compound & symmetry & system & functional & calculated direct band gap [eV] & measured \\
\hline
ZrSiO4 & Cmmm & on the lattice of ZrGeO4 & r²SCAN & 1.921 & - \\
cubic perovskite SrTiO3 & - & biaxially strained by -4.5% in the (001) plane & GW (G₀W₀@PBE) & 3.691 & unstrained SrTiO3 (cubic perovskite, Pm-3m): smallest direct gap 3.77 eV (single crystal, 300 K, spectroscopic ellipsometry) \\